First-principles data

According to PET-OMat-S (machine-learned potential), tetragonal CNNbTi in P4/mmm, no. 123 has a bulk modulus of 287 GPa. At the PET-OMat-S (machine-learned potential) level, cubic Al4N3P in P-43m, no. 215 shows a bulk modulus of 155 GPa. According to MACE-MPA-0 (machine-learned potential), rhombohedral AgCuO6Ta2 in R32, no. 155 has a bulk modulus of 185 GPa. According to LDA, CdZn2Se3 in P3m1 has a bulk modulus of 65 GPa. At the PET-OMAD-S (machine-learned potential) level, monoclinic C3Hf4N3Ti2 in Pm, no. 6 shows a bulk modulus of 240 GPa. At the PET-MAD-S 1.6 (machine-learned potential) level, monoclinic Mo3N4Nb in P2/m, no. 10 shows a bulk modulus of 288 GPa. At the PBEsol level, cubic ordered Si0.5Ge0.5 in F-43m, no. 216 (in the unit cell of SiSn) shows a bulk modulus of 19 GPa. At the SevenNet-0 (machine-learned potential) level, trigonal IrNi2Si6 in P-3m1, no. 164 shows a bulk modulus of 162 GPa. At the PBEsol level, tetragonal MoN2Si in P4/mmm, no. 123 shows a bulk modulus of 264 GPa. According to PET-MAD-S 1.6 (machine-learned potential), Cd2BeS2Se in Imm2 has a bulk modulus of 65 GPa. At the PW91 level, wurtzite CdSe shows a bulk modulus of 46 GPa. Experimentally, it has a bulk modulus of 53 GPa (wurtzite). According to PET-OMat-S (machine-learned potential), tetragonal NiW in P4/mmm, no. 123 has a bulk modulus of 242 GPa. At the PBEsol level, Ga3AlN4 in R-3m shows a bulk modulus of 240 GPa. According to r2SCAN, orthorhombic GeO8Si2Sn in Cmmm, no. 65 has a bulk modulus of 268 GPa. According to SevenNet-0 (machine-learned potential), tetragonal CoFe4Ni3 in I4/mmm, no. 139 has a bulk modulus of 145 GPa. At the MACE-MPA-0 (machine-learned potential) level, tetragonal BrLaS4Sc2 in P4/mmm, no. 123 shows a bulk modulus of 53 GPa. According to PET-MAD-S 1.6 (machine-learned potential), Ti3Sn in Pm-3m has a bulk modulus of 104 GPa. At the SevenNet-0 (machine-learned potential) level, trigonal Mg3S2Te in P3m1, no. 156 shows a bulk modulus of 43 GPa. At the SevenNet-0 (machine-learned potential) level, CrFeZnTl in P4mm (remark: not the ground state) shows a bulk modulus of 98 GPa. According to MACE-MPA-0 (machine-learned potential), TiGe in Fm-3m has a bulk modulus of 128 GPa. According to PET-OMAD-S (machine-learned potential), monoclinic Cd2GeN4Si in P2_1, no. 4 has a bulk modulus of 166 GPa. At the Stillinger-Weber (force field) level, rhombohedral ordered Hg0.5Zn0.5S in R3m, no. 160 shows a bulk modulus of 87 GPa. At the PET-MAD-S 1.6 (machine-learned potential) level, Ge shows a bulk modulus of 60 GPa. Experiment gives Ge (Fd-3m) a bulk modulus of 77.2 GPa (diamond, 298 K). According to rigid-ion Morse (force field), Sr3ZrTi2O9 in P4/mmm has a bulk modulus of 173 GPa.